Computed values

With MACE-MPA-0 (machine-learned potential), we obtain for Fe2VTiTa4 (space group P4/mmm) a Hill shear modulus of 69.51 GPa, an E_Hill of 188.1 GPa, a c11 of 317.6 GPa, a c12 of 153.1 GPa, a c13 of 162.9 GPa and a c33 of 333.9 GPa.
With hybrid DFT (HSE06), we obtain for Al3AsS3 (space group Cm) a mass density of 2.657 g/cm^3, a mean nearest-neighbour (NN) spacing of 2.257 Å, an a-axis length of 12.78 Å, a b lattice parameter of 3.765 Å, a c-axis lattice parameter of 6.633 Å and a conventional unit cell angle β of 99.24 deg.
With HSEsol, we obtain for neon (space group Fm-3m) (remark: doubtful: the result may owe much to the strain of another method's geometry) a calculated E_gap of 14.78 eV. Experiment gives Ne (Fm-3m) a band gap of 21.58 eV (at an unstated temperature, by optical transmission, on a film).
With DFT (PBEsol), we obtain for SnZrLi8O8 (space group Amm2) a cell volume per atom of 10.5 Å3/atom.
Calculations on Al3AsSeS2 (space group Cm) with optB88-vdW yield a cell volume per atom of 21.7 Å3/atom.
With SCAN, we obtain for Ta7ZrC4 (space group Pm) (remark: doubtful: it includes the strain energy of another functional's geometry) a heat of formation of -0.61 eV per atom.
Calculations on In5Au3Ag3Cu (space group P3m1) with DFT (PBEsol) yield a heat of formation of -0.02 eV per atom.
Calculations on Ca2AuO2Cl (space group R-3m) with DFT (LDA) yield a conduction-band effective mass of 0.49 m_0.
Calculations on SnMgH6 (space group P312) with RPA@r²SCAN yield a heat of formation of 0.20 eV per atom.
Calculations on GaAl4P5 (space group I-4) (keeping the Al4GaAs5 lattice) with DFT (PBEsol) yield a c13 of 28.96 GPa, a c33 of 94.73 GPa, a c44 of 53.15 GPa, an isotropic Poisson ratio (VRH) of 0.165, an aggregate compressional wave velocity V_P of 6.731 km s⁻¹ and a transverse sound velocity v_t of the polycrystalline aggregate of 4.263 km s⁻¹.
Calculations on Yb2CN2Cl2 (space group C2/m) with DFT (PBEsol) yield a mass density of 6.453 g/cm^3, a mean nearest-neighbour (NN) spacing of 2.003 Å, an a-axis length of 9.134 Å, a b lattice parameter of 3.877 Å, a c-axis lattice parameter of 6.723 Å and a conventional unit cell angle β of 98.87 deg.
With hybrid DFT (HSE06), we obtain for TiWNb2O8 (space group Cmmm) a cell volume per atom of 11.2 Å3/atom.
Calculations on Ti2PSb (space group P63/mmc) (+2% [11-20] uniaxial strain) with HSE12s yield a cell volume per atom of 17.7 Å3/atom.
Calculations on Al5CoGd (space group P4/mmm) with PET-OMat-S (machine-learned potential) yield a c44 of 70.07 GPa, an isotropic Poisson ratio (VRH) of 0.176, an aggregate compressional wave velocity V_P of 6.346 km s⁻¹, a transverse sound velocity v_t of the polycrystalline aggregate of 3.977 km s⁻¹ and a Debye characteristic temperature from elastic data of 502.7 K.
With HSE06+D3(BJ), we obtain for Bi2SSe2 (space group C2/m) (pressure: 0.5 GPa) a calculated E_gap of 1.50 eV.
Calculations on Zn3Be2Se3Te2 (space group R3m) (pressure: 1 GPa) with GW (G0W0 from r²SCAN) yield a calculated E_gap of 2.26 eV.
Calculations on Zn2HgBeSe4 (space group R3m) (keeping the BeHgZn2S4 lattice) with DFT (r2SCAN) yield a calculated E_gap of 1.23 eV.
With DFT (PBEsol), we obtain for CuTiO3 (space group P-1) (remark: doubtful) a calculated E_gap of 0.29 eV.
Calculations on MoTa3Se6Te2 (space group Pmm2) with rev-vdW-DF2 yield a cell volume per atom of 23.0 Å3/atom.
With DFT (r2SCAN), we obtain for Pb7S2Se2Te3 (space group R-3m) a heat of formation of -0.59 eV per atom.
Calculations on Pb4Cd2Se3S3 (space group P1) with DFT (r2SCAN) yield a cell volume per atom of 26.3 Å3/atom.
With r²SCANh, we obtain for InKAs (space group C2/m) a calculated minimum direct band gap of 1.339 eV.
Calculations on Ni2TaHg (space group P4/mmm) with DFT (PBEsol) yield a c13 of 115.7 GPa, a c33 of 225.0 GPa, a c44 of 54.14 GPa, an isotropic Poisson ratio (VRH) of 0.343, an aggregate compressional wave velocity V_P of 4.141 km s⁻¹ and a transverse sound velocity v_t of the polycrystalline aggregate of 2.023 km s⁻¹.
With DD-RSH-CAM, we obtain for B5P2AsSb2 (space group C2) a calculated E_gap of 1.65 eV.
Calculations on C6H14N2O10 (space group P-1) with r²SCAN+D4 yield a heat of formation of -0.59 eV per atom.
With WC, we obtain for tungsten tetraboride (space group Immm) (shear strain of +3.38% between the [100] and [010] directions) a DOS within ~0.2 eV of E_F of 0.085 states/eV per atom.
With DFT (r2SCAN), we obtain for MoFeCo4Al2 (space group R-3m) a cell volume per atom of 12.0 Å3/atom.
Calculations on Mo2Ta4ZrHfC6 (space group Pm) (-0.75% equibiaxial strain in (010)) with hybrid DFT (HSE06) yield a DOS within ~0.4 eV of E_F of 0.167 states/eV per atom, an E(ε) − E(0) of 2.741 meV per atom and a half-trace of the in-plane stress tensor (compression negative) of -4.681 GPa.
Calculations on bismuth selenide (space group P31c) (+1% equibiaxial strain in (10-10)) with hybrid DFT (HSE06) (remark: doubtful) yield a hole conductivity effective mass (directional harmonic mean) of 0.518 m_0. In the lab, Bi2Se3 (R-3m) shows a hole mass of 0.25 m_e (1e+19 carriers per cm³, density-of-states, p-type, approximate).
With HSE06+D3, we obtain for C5N4 (space group R3c) (shear strain of +2.25% between the [1-100] and [11-20] directions) (remark: doubtful) a conduction-band effective mass of 2.48 m_0.
Calculations on Cu4Pd8Sc3Y (space group Immm) with DFT (PBEsol) yield a DOS within ~0.4 eV of E_F of 0.327 states/eV per atom.
With MACE-MPA-0 (machine-learned potential), we obtain for ZnSc2GdN (space group P4/mmm) a cell volume per atom of 18.7 Å3/atom.